How well do first-principles methods describe CaRh3B2 (P6/mmm)?

### Volume
| source | value | notes |
|---|---|---|
| GGA-PBE | 13.22 Å³/atom | calculated |
| r²SCAN | 13 Å³/atom | calculated |
| lab | 12.98 Å³/atom | diffraction |